Lattice constant a: theory against experiment

Zr3Au2Al (Fd-3m)
- calculated, r2SCAN: 12.36 Å
- measured: 12.27 Å (Ti2Ni type, sample almost single phase, X-ray powder diffraction)

Ho2Ni12P7 (P-6)
- calculated, PBE: 9.016 Å
- measured: 9.063 Å (Zr2Fe12P7 type)

CeCuSi (P63/mmc)
- calculated, PBEsol: 4.087 Å
- measured: 4.219 Å (diffraction)
- measured: 4.238 Å (polycrystal, powder X-ray diffraction)

Pt3Al (Pm-3m)
- calculated, r2SCAN: 3.889 Å
- calculated, PBEsol: 3.872 Å
- calculated, PBE: 3.917 Å
- measured: 3.876 Å (Cu3Au type)
- measured: 3.877 Å (L1_2)